How well do first-principles methods describe KYGeS4 (P21)?

Band gap
- lab: 3.15 eV
- calculated, GLLB-SC: 4.26 eV
- calculated, r2SCAN+rVV10: 2.80 eV
- calculated, DD-r2SCANH with spin-orbit coupling: 4.31 eV
- calculated, hybrid DFT (HSE06): 3.46 eV
- calculated, an optimally tuned hybrid with spin-orbit coupling: 4.29 eV
- calculated, GW (G₀W₀@r2SCAN): 4.19 eV
- calculated, DFT (r2SCAN): 2.87 eV
- calculated, HSEsol: 3.43 eV